formula; space group; case; expt.; functional; remark; result
rhombohedral Ba2BiTaO6; #148; +1% biaxial strain in the (0001) plane; -; PBE; -; "strain-induced change in total energy 2.004 meV atom⁻¹; mean in-plane stress σ∥ (positive = tensile) 2.150 GPa"
CdZnTi2O6; R3; -; -; LDA; -; volume per atom 11 Å³ per atom
WMoPt3Al7; P312; -4.5% biaxial strain in the (11-20) plane, other dimensions held; -; r2SCAN; -; "mean nearest-neighbour (NN) spacing 2.577 angstrom; minimum first-shell distance around Al 2.568 angstrom; distance from Al to its farthest first-shell neighbor 2.875 angstrom"
orthorhombic NbAl3; #65; -; -; r2SCAN; -; "density of states N(E) averaged over approximately EF ± 0.2 eV 0.468 states/eV per atom; mean Fermi velocity ⟨vF⟩ 5.570 10⁵ m/s"
tetragonal In3P2As; #119; -; -; PBE; doubtful: the gap is so narrow that the bands may be crossed or inverted; computed VBM–CBM gap 0.1 eV
monoclinic SnSi11; #8; -; -; GFN1-xTB (tight binding); -; computed lowest direct band-gap energy E_dir 0.396 eV
tetragonal CuIn5Se8; #111; -; CuIn5Se8 (P-42m): band gap = 1.32 eV (film); HSEsol; -; computed VBM–CBM gap 1.0 eV
cubic Ti4CN3; #221; at 10 GPa; -; PBEsol; -; volume per atom 9 Å³ per atom